Computed values

Crystal  Space group  Case  Functional  Remark  Result  lab value
SrAsFeMnO6  R3  -  GGA-PBE  not the ground state  energy of formation -1.64 eV/atom  -
Al5P2As2Sb  I-4m2  -  GGA-PBEsol  doubtful  hole mass (harmonic mean over directions) 0.391 m_e  -
NiPdGeSi  Pm  at 6 GPa  LDA  -  density of states within about 0.4 eV of the Fermi level 0.278 states/eV per atom  -
TiZrSr2O6  P4/mmm  -  TPSS  -  energy of formation -3.25 eV/atom  -
NaInO  P4/mmm  -  LDA  -  bulk modulus 62 GPa  -
ordered HgS0.6Se0.4  R3m  -  MACE-MPA-0+D3(BJ) (machine-learned potential)  -  volume 27.5 Å³/atom  -
ordered Sn0.5Ge0.5  R3m  +0.5% biaxial strain in the (0001) plane  PET-MAD-S 1.6 (machine-learned potential)  -  energy relative to the unstrained cell 0.453 meV/atom; mean in-plane stress, positive in tension 0.472 GPa  -
Nb3Mo3CuAl  R3  +3.6% shear strain between [11-20] and [0001]  GGA-PBE  -  density of states within about 0.2 eV of the Fermi level 1.012 states/eV per atom; energy relative to the unstrained cell 6.342 meV/atom; shear stress 3.503 GPa  -
Ga4Sb3Bi  Amm2  -  PET-OMAD-S (machine-learned potential)  -  energy of formation -0.07 eV/atom  -
Pt4MoTaSi6  Pm  +0.8% uniaxial strain along [001]  GGA-PBE  -  density of states within about 0.4 eV of the Fermi level 0.236 states/eV per atom; energy relative to the unstrained cell 0.738 meV/atom; uniaxial stress, positive in tension 1.905 GPa  -
2H-SnS2  -  +2% uniaxial strain along [1-100], other dimensions held  PBE+D3(BJ)  -  energy relative to the unstrained cell 3.294 meV/atom; uniaxial stress, positive in tension 2.383 GPa  -
AgNb2LiO6  R32  -1% uniaxial strain along [0001]  PET-OMat-S (machine-learned potential)  -  energy relative to the unstrained cell 0.613 meV/atom; uniaxial stress, positive in tension -1.622 GPa  -
Li2S  Fm-3m  on the lattice of Li2Se  PBE+D3  without LO-TO splitting  top optical phonon 325 cm-1  unstrained Li2S (Fm-3m): highest zone-centre phonon = 373 cm⁻¹ (powder, Raman spectroscopy)
ordered ZrS1.25Se0.75  Cm  -  SevenNet-0 (machine-learned potential)  -  shear modulus (Hill average) 16.70 GPa; Young's modulus (Hill average) 42.22 GPa; Poisson's ratio (Hill average) 0.264; longitudinal speed of sound in a polycrystal 3.511 km/s; transverse speed of sound in a polycrystal 1.988 km/s; elastic Debye temperature 225.2 K  -
rock-salt TaC  Fm-3m  -  r²SCAN  -  density of states within about 0.2 eV of the Fermi level 0.302 states/eV per atom; mean Fermi velocity 10.01 10⁵ m/s; shear modulus (Hill average) 230.9 GPa; Young's modulus (Hill average) 564.9 GPa; energy relative to the P-62m structure -507.3 meV/atom  shear modulus = 220 GPa (B1, 300 K), Young's modulus = 560 GPa
Ni6Ge2P  P-62m  at 6 GPa  PET-MAD-S 1.6 (machine-learned potential)  -  volume 11.1 Å³/atom  -
face-centered cubic Ru  -  -  AM05  -  volume 13.3 Å³/atom  Ru (P63/mmc): volume = 13.57 Å³/atom (diffraction)
4H-SiC  -  -1.6% biaxial strain in the (0001) plane  Tersoff (force field)  -  energy relative to the unstrained cell 10.20 meV/atom; mean in-plane stress, positive in tension -10.11 GPa  -
NiZnTe2  R3m  -  LDA  -  volume 24.0 Å³/atom  -
CaSrAsI  Pmm2  -  GGA-PBEsol  -  hole mass (harmonic mean over directions) 0.850 m_e  -
ordered WS1.5Se0.5  Pmm2  -  PBE+D3(BJ)  -  energy of formation -0.86 eV/atom  -
WVO5  I4mm  -  LDA  -  density of states within about 0.2 eV of the Fermi level 0.296 states/eV per atom  -
Co3Al2C  P4332  -  GGA-PBE  -  net moment 0.00 μB/atom  -
ordered SnTe0.5S0.5  P4/mmm  -  GGA-PBE  -  density 5.622 g/cm³; mean distance to the nearest neighbour 3.082 Å; lattice constant a 4.359 Å; lattice constant c 6.172 Å; mean distance from the Sn site to its 6 nearest neighbours 3.084 Å  -
Ru3VTa2Si3  Amm2  -  GGA-PBEsol  -  net moment 0.04 μB/atom  -
Pt6GeSi2  P-62m  -  GGA-PBEsol  -  lattice constant a 6.624 Å; lattice constant c 3.482 Å; density 16.31 g/cm³; mean distance to the nearest neighbour 2.431 Å  -
HfF2Br2  Cmmm  -  HSE  -  computed band gap 3.73 eV  -
In2NaSr  Fm-3m  -  GGA-PBE  -  density of states within about 0.2 eV of the Fermi level 0.534 states/eV per atom; mean Fermi velocity 7.929 10⁵ m/s  -
NbTaTiN3  I4mm  on the lattice of TiTaNbC3  GGA-PBEsol  -  density of states within about 0.2 eV of the Fermi level 0.473 states/eV per atom; Drude plasma energy (mean over directions) 8.900 eV; Drude plasma energy (in the basal plane) 9.380 eV; Drude plasma energy (along c) 7.854 eV; resistivity times mean free path, ρλ (mean over directions) 5.267 10⁻¹⁶ Ω m²; resistivity times mean free path, ρλ (in the basal plane) 4.809 10⁻¹⁶ Ω m²  -
CdHgZnTe3  P3m1  -  PET-MAD-S 1.6 (machine-learned potential)  -  energy of formation -0.45 eV/atom  -
ZnHgSeTe  P3m1  -  Stillinger-Weber (force field)  -  bulk modulus 53 GPa  -
W2VNb  P2/m  -1.2% uniaxial strain along [010]  SevenNet-l3i5 (machine-learned potential)  -  volume 15.9 Å³/atom  -